{"compound": "Sr2NBr", "space_group": "R-3m", "method": "DFT-r2SCAN", "V/N [Å^3/atom]": 24.5, "expt.": "volume = 24.37 Å³/atom (diffraction)"}
{"compound": "cadmium-doped GaSe with a dopant concentration of 10^17.23 cm⁻³, grown at 700 °C and anion share 1", "method": "HSE06 with PBEsol spin-orbit shift", "thermal ionisation energy of the acceptor [eV]": 0.256}
{"compound": "KY2MnO5", "space_group": "Immm", "system": "neutral O vacancy", "method": "r²SCAN+U", "change in total supercell magnetisation on introducing a vacancy [μ_B]": 0.00}
{"compound": "YNb6Sn6", "space_group": "P6/mmm, No. 191", "method": "DFT-r2SCAN", "net spin moment [Bohr magnetons per atom]": 0.00}
{"compound": "Zn3BeS4 (11-20)", "space_group": "R3m, No. 160", "method": "band alignment in G0W0 (on r²SCAN's bands)", "E_vac − E_VBM at the G0W0 level [eV]": 7.22}
{"compound": "K2SrBr3Cl", "space_group": "Pnnm, No. 58", "method": "DFT-r2SCAN", "V/N [Å^3/atom]": 35.7}
{"compound": "La3InI3", "space_group": "Pm-3m", "method": "r²SCAN+rVV10", "ρ [g/cc]": 5.62, "energy relative to competing phases [meV per atom]": 7, "atomization energy per atom [eV per atom]": 4.09, "density of states at the Fermi energy [per eV per atom]": 0.26}
{"compound": "LaBi2O4I", "space_group": "P4/mmm, No. 123", "system": "gap: HSE06, wavelength: 589, thickness: 500", "method": "r²SCAN+D4 with independent particles and HSE06's gap", "IPA optical dielectric constant": 5.93}
{"compound": "Ba3Mg6Bi5Sb", "space_group": "P3m1", "method": "DFT-HSE06", "E_form [eV per atom]": -0.80}
{"compound": "LaCuSe2", "space_group": "P21/c", "system": "neutral Se vacancy", "method": "DFT-r2SCAN", "change in total supercell magnetisation on introducing a vacancy [μ_B]": 0.00}
{"compound": "ScPd3H", "space_group": "Pm-3m, No. 221", "method": "r²SCAN+rVV10", "net spin moment [Bohr magnetons per atom]": 0.00}
{"compound": "K3Bi4Te8", "space_group": "P-3m1, No. 164", "system": "compare: mixture", "method": "DFT (LDA)", "volume V calculated within the local density approximation (LDA) [Å^3/atom]": 34.05, "E_f (LDA) [eV per atom]": -0.485}
{"compound": "Dy2S3", "space_group": "Pnma", "method": "DFT-r2SCAN", "elastic shear modulus [GPa]": 46, "Young's modulus of elasticity [GPa]": 118}
{"compound": "Pd4Te", "space_group": "Cmcm", "method": "DFT-r2SCAN", "net spin moment [Bohr magnetons per atom]": 0.00}
{"compound": "WS2 doped to 10^20.65 cm⁻³ with niobium, grown at 600 °C in 10^−3.5 bar of hydrogen with the anion chemical potential a fraction 0.6 of the way from the anion-poor to the anion-rich limit, and subsequently annealed at 600 °C", "method": "r²SCAN", "remark": "hydrogen from H2 or its compound with the anion, whichever gives it the lower chemical potential; an upper limit", "log10(compensating charge concentration [cm^-3])": 12}
{"compound": "Ra2Pd2CuTl", "space_group": "Cm, No. 8", "method": "DFT-r2SCAN", "net spin moment [Bohr magnetons per atom]": 0.00}
{"compound": "HfO2: monoclinic HfO2 with 1 F, 3 O and 1 Si added, and 1 Hf removed, in charge state −1, structure 18b832", "method": "PBEsol", "E − E_start [eV]": -2.59}
{"compound": "ThPO", "space_group": "C2/m", "method": "r²SCAN+rVV10", "E_form [eV per atom]": -2.48}
{"compound": "rock-salt CsH", "space_group": "Fm-3m", "method": "r²SCANh", "calculated min. direct gap [eV]": 3.26, "ρ [g/cc]": 3.43, "expt.": "band gap = 4.4 eV (at zero pressure), density = 3.42 g/cm³ (cubic, 298 K)"}
{"compound": "AgCuZnCl4", "space_group": "Cmcm, No. 63", "method": "DFT-r2SCAN", "V/N [Å^3/atom]": 22.6}
{"compound": "SrCuSb", "space_group": "P6_3/mmc, No. 194", "method": "r²SCAN+rVV10", "net spin moment [Bohr magnetons per atom]": 0.00}
{"compound": "LaLuO3", "space_group": "R3c", "method": "DFT-r2SCAN", "bulk modulus B_0 [GPa]": 131}
{"compound": "B2 YCd", "space_group": "Pm-3m", "system": "(110) surface", "method": "DFT-PBE", "surface formation energy [J m-2]": 0.95}
{"compound": "Ra3Pd8", "space_group": "C2/m, No. 12", "method": "BEEF-vdW", "E_form [eV per atom]": -0.42}